DFT results

MgNiGaO4 (magnesium nickel gallium oxide) (Imma), under biaxial strain of +1% in the (100) plane by r2SCAN meta-GGA → lattice constant a 5.786 Å, lattice constant b 5.964 Å, lattice constant c 8.103 Å, density 5.148 g/cm³, mean distance to the nearest neighbour 1.901 Å, shortest distance from Mg to its first shell of neighbours 2.033 Å
ordered In0.75Ga0.25As (Amm2), under biaxial strain of +4.5% in the (001) plane by GGA-PBEsol → lattice constant a 4.426 Å, lattice constant b 10.93 Å, lattice constant c 9.790 Å, density 5.007 g/cm³, mean distance to the nearest neighbour 2.597 Å, shortest distance from As to its first shell of neighbours 2.536 Å
CsInMo2O8 (P-3m1), -1.2% uniaxial strain along [11-20] by HSE06 hybrid DFT → lattice constant a 5.883 Å, lattice constant c 8.329 Å, density 3.808 g/cm³, mean distance to the nearest neighbour 1.907 Å, shortest distance from Cs to its first shell of neighbours 3.313 Å, longest distance from Cs to its first shell of neighbours 3.475 Å
scandium oxide (C2/m) by GGA-PBEsol → lattice constant a 11.81 Å, lattice constant b 3.143 Å, lattice constant c 6.730 Å, density 3.841 g/cm³, mean distance to the nearest neighbour 2.028 Å, β of the conventional cell 107.4 °; vs lab value: Sc2O3 (Ia-3): density 3.88 g/cm³
PbSn5Te6 (C2/m) by r2SCAN meta-GGA → lattice constant a 7.838 Å, lattice constant b 13.58 Å, lattice constant c 7.844 Å, density 6.606 g/cm³, mean distance to the nearest neighbour 3.178 Å, β of the conventional cell 109.4 °
CaGeSeO6 (P312) by r2SCAN meta-GGA → lattice constant a 4.881 Å, lattice constant c 5.090 Å, density 4.549 g/cm³, mean distance to the nearest neighbour 1.880 Å
Au2Cu2SnBi (Fmm2) by r2SCAN meta-GGA → lattice constant a 5.989 Å, lattice constant b 6.017 Å, lattice constant c 12.78 Å, density 12.24 g/cm³, mean distance to the nearest neighbour 2.699 Å
AgCd2GaSe4 (silver cadmium gallium selenide) (Cm) by r2SCAN meta-GGA → lattice constant a 15.44 Å, lattice constant b 4.196 Å, lattice constant c 7.409 Å, density 5.532 g/cm³, mean distance to the nearest neighbour 2.512 Å, β of the conventional cell 116.1 °; vs lab value: AgCd2GaSe4 (orthorhombic wurtzite superstructure): density 5.763 g/cm³ (calculated from lattice parameters)
CoNiSi4 (cobalt nickel silicide) (Pmmn), under biaxial strain of +3% in the (100) plane by r2SCAN meta-GGA → lattice constant a 3.678 Å, lattice constant b 5.504 Å, lattice constant c 7.762 Å, density 4.860 g/cm³, mean distance to the nearest neighbour 2.318 Å, shortest distance from Co to its first shell of neighbours 2.317 Å
NbW5Mo intermetallic (Fmm2), under biaxial strain of +2.25% in the (001) plane by r2SCAN meta-GGA → lattice constant a 3.249 Å, lattice constant b 4.599 Å, lattice constant c 30.97 Å, density 15.90 g/cm³, mean distance to the nearest neighbour 2.731 Å, shortest distance from W to its first shell of neighbours 2.714 Å
AgAlGeS4 (I-4), [001] axis strained uniaxially by -2% by GGA-PBEsol → lattice constant a 5.647 Å, lattice constant c 9.615 Å, density 3.636 g/cm³, mean distance to the nearest neighbour 2.280 Å, shortest distance from S to its first shell of neighbours 2.238 Å, longest distance from S to its first shell of neighbours 2.498 Å
Sn2Ta2O7 (tin tantalum oxide) (C2/m) by r2SCAN meta-GGA → lattice constant a 8.146 Å, lattice constant b 6.885 Å, lattice constant c 5.492 Å, density 7.681 g/cm³, mean distance to the nearest neighbour 1.951 Å, β of the conventional cell 93.03 °; vs lab value: Sn2Ta2O7 (sukulaite, Fd-3m): density 8.33 g/cm³ (synthetic)
Cd2Hg4Se3S3 (P1), under biaxial strain of +2% in the (010) plane by r2SCAN meta-GGA → lattice constant a 7.550 Å, lattice constant b 7.325 Å, lattice constant c 7.557 Å, density 6.690 g/cm³, mean distance to the nearest neighbour 2.600 Å, shortest distance from Se to its first shell of neighbours 2.659 Å
NbIrCuAl intermetallic (P4_2/mmc) by r2SCAN meta-GGA → lattice constant a 4.495 Å, lattice constant c 5.817 Å, density 10.61 g/cm³, mean distance to the nearest neighbour 2.677 Å
Cs2FeBrF6 (I4/mmm) by r2SCAN meta-GGA → lattice constant a 7.033 Å, lattice constant c 8.061 Å, density 4.294 g/cm³, mean distance to the nearest neighbour 2.192 Å, shortest distance from Cs to its first shell of neighbours 3.256 Å, longest distance from Cs to its first shell of neighbours 3.517 Å
La3MnFeSb3O14 (R-3m) by r2SCAN meta-GGA → lattice constant a 7.558 Å, lattice constant c 17.72 Å, density 6.348 g/cm³, mean distance to the nearest neighbour 2.039 Å
CuBi (Pmma), +2% biaxial strain in the (001) plane by r2SCAN+D3(BJ) → lattice constant a 5.215 Å, lattice constant b 4.291 Å, lattice constant c 7.845 Å, density 10.31 g/cm³, mean distance to the nearest neighbour 2.657 Å, shortest distance from Cu to its first shell of neighbours 2.591 Å; vs lab value: CuBi (orthorhombic, Co2InTb type, Pmma): a = 5.189, b = 4.231, c = 7.867 Å (100 K, Pmma setting, synchrotron powder XRD, on the paper's own axes)
VAu4 intermetallic (I4/m), all spins aligned parallel by GGA-PBEsol → lattice constant a 6.399 Å, lattice constant c 3.975 Å, density 17.11 g/cm³, mean distance to the nearest neighbour 2.795 Å; vs lab value: VAu4 (Ni4Mo type, I4/m): a = 6.4, c = 3.98 Å
TiMoSi2C4 (P3m1) by r2SCAN meta-GGA → lattice constant a 3.164 Å, lattice constant c 10.79 Å, density 4.404 g/cm³, mean distance to the nearest neighbour 1.927 Å
Nb4Ga3 intermetallic (P6/mmm), [1-100] axis strained uniaxially by -0.5% by r2SCAN meta-GGA → lattice constant a 5.122 Å, lattice constant c 5.023 Å, density 8.421 g/cm³, mean distance to the nearest neighbour 2.611 Å, shortest distance from Ga to its first shell of neighbours 2.561 Å, longest distance from Ga to its first shell of neighbours 2.917 Å
Na4HgP2 (sodium mercury phosphide) (R-3m), [0001] axis strained uniaxially by -1.5% by GGA-PBEsol → lattice constant a 4.985 Å, lattice constant c 25.01 Å, density 3.281 g/cm³, mean distance to the nearest neighbour 2.667 Å, shortest distance from Hg to its first shell of neighbours 2.373 Å, longest distance from Hg to its first shell of neighbours 2.373 Å; vs lab value: unstrained Na4HgP2 (R-3m): a = 5.008 Å (single crystal, single-crystal X-ray diffraction)
YNaSn2S4 (yttrium sodium tin sulfide) (P2/m) by HSE06 hybrid DFT → lattice constant a 6.950 Å, lattice constant b 4.039 Å, lattice constant c 7.082 Å, density 4.202 g/cm³, mean distance to the nearest neighbour 2.803 Å, β of the conventional cell 108.3 °
In4GaAlAs6 (Cm), -1.6% biaxial strain in the (001) plane by r2SCAN meta-GGA → lattice constant a 18.11 Å, lattice constant b 4.144 Å, lattice constant c 8.506 Å, density 5.369 g/cm³, mean distance to the nearest neighbour 2.536 Å, shortest distance from In to its first shell of neighbours 2.599 Å
Ir4MgZnAl2 intermetallic (I4/mmm) by r2SCAN meta-GGA → lattice constant a 6.033 Å, lattice constant c 6.016 Å, density 13.84 g/cm³, mean distance to the nearest neighbour 2.610 Å
orthorhombic antiperovskite Sr3SiO by r2SCAN meta-GGA → lattice constant a 7.153 Å, lattice constant b 10.11 Å, lattice constant c 7.131 Å, density 3.954 g/cm³, mean distance to the nearest neighbour 2.688 Å, shortest distance from Sr to its first shell of neighbours 2.562 Å; vs lab value: a = 7.12, b = 10.07, c = 7.12 Å (powder X-ray diffraction, on the paper's own axes)
HfZr3Sb2P2 (P3m1) by r2SCAN meta-GGA → lattice constant a 3.836 Å, lattice constant c 13.25 Å, density 7.448 g/cm³, mean distance to the nearest neighbour 2.684 Å, shortest distance from P to its first shell of neighbours 2.580 Å, longest distance from P to its first shell of neighbours 2.613 Å
Y5AgSe8 (yttrium silver selenide) (I-4) by r2SCAN meta-GGA → lattice constant a 8.711 Å, lattice constant c 8.745 Å, density 5.927 g/cm³, mean distance to the nearest neighbour 2.845 Å, shortest distance from Y to its first shell of neighbours 2.842 Å, longest distance from Y to its first shell of neighbours 3.283 Å
MnRhCoAl (F-43m) by GGA-PBEsol → lattice constant a 5.810 Å, density 8.254 g/cm³, mean distance to the nearest neighbour 2.516 Å
dry ice (carbon dioxide), at 3 GPa by HSE06+D3 → lattice constant a 5.305 Å, density 1.958 g/cm³, mean distance to the nearest neighbour 1.160 Å, shortest distance from C to its first shell of neighbours 1.160 Å, longest distance from C to its first shell of neighbours 1.160 Å, change in volume -18.40 %; vs lab value: CO2 (cubic, Pa-3) at ambient pressure: density 1.56 g/cm³ (194 K); CO2 (pyrite type, Pa-3) at ambient pressure: a = 5.63 Å (solid)
GeH3BCl5PPb (P2_1/m), at 1 GPa by r2SCAN+D3(BJ) → lattice constant a 8.262 Å, lattice constant b 6.832 Å, lattice constant c 10.41 Å, density 2.906 g/cm³, mean distance to the nearest neighbour 1.899 Å, mean distance from the Pb site to its 4 nearest neighbours 2.435 Å
HfWSe4 (hafnium tungsten selenide) (P2/m), under biaxial strain of +2.25% in the (001) plane by r2SCAN+rVV10 → lattice constant a 6.265 Å, lattice constant b 3.608 Å, lattice constant c 6.148 Å, density 8.103 g/cm³, mean distance to the nearest neighbour 2.592 Å, shortest distance from Hf to its first shell of neighbours 2.653 Å
1T-Gd2CCl2 (P-3m1) by rVV10 → lattice constant a 3.781 Å, lattice constant c 9.188 Å, density 5.800 g/cm³, mean distance to the nearest neighbour 2.672 Å; vs lab value: a = 3.763, c = 9.459 Å (diffraction)